TiS$_2$ [Pca2$_1$] by PET-MAD-S 1.6 (machine-learned potential) → formation energy -1.32 eV/atom [observed: TiS2 (α, P-3m1): formation enthalpy -97.3 kcal/mol (298 K)]
AgSb$_2$AlSe$_5$ [P3m1], nanosheet, 1L by r2SCAN+rVV10 (remark: doubtful: it includes the strain energy of another functional's geometry) → formation energy -0.34 eV/atom
GeSb$_2$Se$_4$ [R3m] by r2SCAN+rVV10 (remark: doubtful: it includes the strain energy of another functional's geometry) → formation energy -0.23 eV/atom
γ-CsPbI3 [Pnma] by DFT-PBE → formation energy -1.19 eV/atom [observed: formation enthalpy -538.9 kJ/mol (solution calorimetry in DMSO)]
VScZr$_5$Te$_2$ [Amm2] by DFT-r2SCAN → formation energy -0.50 eV/atom
Al$_3$Ga$_2$InP$_6$ [P31m] by DFT-PBE → formation energy -0.48 eV/atom
BiSc3Se2Te3S, sheet by DFT (LDA) (remark: doubtful: it includes the strain energy of another functional's geometry) → formation energy -1.18 eV/atom
Sn$_4$WTi [Fdd2] by DFT-PBEsol → formation energy -0.11 eV/atom
Sc4In2GaAlN8 [Cm] by PET-MAD-S 1.6+D3(BJ) (machine-learned potential) → formation energy -1.34 eV/atom
ordered In$_{0.8}$Ga$_{0.2}$P [Imm2] by SCAN (remark: doubtful: it includes the strain energy of another functional's geometry) → formation energy -0.36 eV/atom
3C-GaP by PW91 → formation energy -0.42 eV/atom [observed: formation enthalpy -101 kJ/mol]
Cd$_2$MgPAs [P3m1] by revPBE (remark: doubtful: it includes the strain energy of another functional's geometry) → formation energy -0.21 eV/atom